DFT results

compound  symmetry  case  method  remark  volume [Å³/atom]  measured
BaRaPd2O6  P3m1  -  MS1  -  15.7  -
AuPbSnI<sub>7</sub>  P1  -  PET-MAD-S 1.6 (machine-learned potential)  -  40.3  -
TaNiCu  P-6m2  -  LDA  -  12.6  -
Hg<sub>3</sub>SSe<sub>2</sub>  P3m1  at 8 GPa  r2SCAN+D4  -  25.0  -
B1 ScN  -  +1.5% uniaxial strain along [111]  HSEsol  -  11.3  unstrained ScN (Fm-3m): volume 11.46 Å³/atom (diffraction)
Ga2Se2Te  I41md  -1% uniaxial strain along [001]  r2SCAN  -  29.0  unstrained Ga2Se2Te (I41md): volume 28.26 Å³/atom (diffraction)
NBrCl  P-1  -  rVV10  -  26.5  -
AuAgS  P2<sub>1</sub>/m  -2% biaxial strain in the (100) plane  HSE06+D3(BJ)  -  21.0  -
Ir<sub>6</sub>SiGe  I-42m  -  PET-MAD-S 1.6 (machine-learned potential)  -  14.0  -
TlSeS  P2<sub>1</sub>/c  -  LDA  -  27.6  -
Pd<sub>3</sub>Na<sub>2</sub>O<sub>4</sub>  Immm  -2% uniaxial strain along [001]  optPBE-vdW  -  12.5  -
Ni<sub>2</sub>SrSi<sub>2</sub>N  I4/mmm  +2% uniaxial strain along [100]  HSE06  -  14.4  -
CuNiRuTa  Pmmm  -  MS0  -  13.0  -
YRbS<sub>2</sub>  R-3m  -  PBEsol  -  26.4  volume 26.95 Å³/atom (302 K, diffraction)
PtGeSi  Imm2  -  optB88-vdW  -  17.5  -
Ca1 Cu2 Sc1 Ta1  I-4m2  -  HSE06  doubtful: it relaxed to a cell whose proportions differ from the given one's by over 8%  20.8  -
Ge<sub>3</sub>Si<sub>2</sub>C  I-4m2  +1% biaxial strain in the (001) plane  PET-MAD-S 1.6 (machine-learned potential)  -  18.2  -
TlAsS<sub>2</sub>  R3m  -  HSE06  -  23.3  TlAsS2 (P21/c): volume 25.73 Å³/atom (diffraction)
Ga<sub>2</sub>ZrGe  I4/mmm  -  LDA  -  16.6  -
AgYOSe  P4/nmm  -  HSE06  -  18.3  -
Sn<sub>2</sub>Cs<sub>2</sub>O<sub>3</sub>  R-3m  -  r2SCAN+rVV10  -  25.3  Sn2Cs2O3 (Pnma): volume 26.63 Å³/atom (diffraction)
hcp Pd  -  -  SG4  -  14.6  Pd (Fm-3m): volume 14.75 Å³/atom (diffraction)
L10 AuCu  P4/mmm  +2% uniaxial strain along [110]  TPSS  -  14.5  unstrained AuCu (P4/mmm): volume 14.39 Å³/atom (diffraction)
AlGeO<sub>3</sub>  P-31m  at 10 GPa  optPBE-vdW  -  11.3  -